Calculated properties

With r2SCAN+U, we obtain for Sr₂V₃O₉ (space group Cc) a net spin moment of 0.00 μB per atom.

With r²SCAN, we obtain for Mn₅GaSe₈ (space group F4̄3m) a net spin moment of 0.86 μB per atom.

With r2SCAN+U, we obtain for AlCrF₆ (space group R3̄) a net spin moment of 0.38 μB per atom.

Calculations on FeF₃ (space group Fd3̄m) with r2SCAN+U yield a net spin moment of 0.00 μB per atom.

With r2SCAN+U, we obtain for brownmillerite Ca₂MnFeO₅ a net spin moment of 0.00 μB per atom.

Calculations on Ba₂SrCr₂O₈ (space group P1) with r2SCAN+U yield a net spin moment of 0.15 μB per atom.

With r²SCAN, we obtain for Ag₂CrO₂ (space group P3̄m1) a net spin moment of 0.55 μB per atom.

Calculations on triple perovskite Ba₃CoTa₂O₉ with r2SCAN+U yield a net spin moment of 0.00 μB per atom. As measured, Ba3CoTa2O9 (P-3m1) has a saturation moment per atom of 0.1033 μB (hexagonal (trigonal) triple perovskite, powder, 2.1 K, magnetisation isotherm).

With r²SCAN, we obtain for Cr₅Ge₃ (space group I4/mcm) a net spin moment of 0.00 μB per atom.

With r2SCAN+U, we obtain for Sr2MnTiO6 (space group Fm-3m) a net spin moment of 0.00 μB per atom.

Calculations on Sr₄CrTaO₈ (space group Cmmm) with r2SCAN+U yield a net spin moment of 0.00 μB per atom.

Calculations on UIBr₃ (space group C2/m) with r2SCAN+rVV10 yield a net spin moment of 0.00 μB per atom.